Calculated properties

PET-OMAD-S (machine-learned potential) gives Ru1 Ta1 in P4/mmm, tetragonal (Cmmm starting structure) a formation enthalpy of -0.3 eV atom⁻¹.

LDA predicts that As2 Cu1 I2 Ir1 in P2_1/c, monoclinic (pressurized to 4 GPa) has a calculated E_gap of 0.0 eV.

r2SCAN+rVV10 gives alpha-Hg2MoO4 in C2/c, monoclinic (+2.4% axial strain in the [001] direction) a harmonic average of the effective mass of holes over crystal directions of 0.570 mₑ, a strain energy Es of 1.743 meV per atom and a σ (uniaxial, tension positive) of 1.552 GPa.

GGA-PBEsol predicts that Ge7 Sn5 in C2, monoclinic ((010) in-plane biaxial strain of +1.5%) has a volume per atom of 25 Å³/atom.

GGA-PBEsol predicts that HfTi3O8 in C222 (-2% biaxial strain in the (001) plane) has a volume per atom of 12 Å³/atom.

GGA-PBE gives O6 Pb2 Zr1 in C222, orthorhombic (remark: doubtful) an electron effective mass m* of 1.83 mₑ.

GGA-PBE gives ordered Zr0.5Hf0.5Cu in Pmma, orthorhombic (pressurized to 16 GPa) (remark: doubtful: the k-mesh, or the interpolation on it, may be too coarse) an electronic density of states at the Fermi level N(EF) of 0.863 states/eV per atom.

r²SCAN gives a sheet of Cu1 Mn1 S1 Se1 (remark: not the ground state) a net spin moment of 1.0 μB per atom.

GGA-PBEsol gives cubic perovskite CaSnO3 in Pm-3m, cubic (pressurized to 4 GPa) a volume per atom of 13 Å³/atom. In experiments on CaSnO3 (Pm-3m) at ambient pressure, the volume is 10.97 Å³/atom (diffraction).

mBJ predicts that HfSn2SiO8 in Pmmm has a harmonic average of the effective mass of holes over crystal directions of 2.622 mₑ.

PET-OMAD-S (machine-learned potential) gives Ba1 Nb1 O6 Sc1 Sr1 in P4/nmm, tetragonal (-2.4% axial strain in the [110] direction) a strain energy Es of 7.452 meV per atom and a σ (uniaxial, tension positive) of -7.613 GPa.

r²SCAN gives Co1 Ir1 Ru2 Si8 in R-3m, rhombohedral a density of states N(E) averaged over approximately EF ± 0.4 eV of 0.410 states/eV per atom.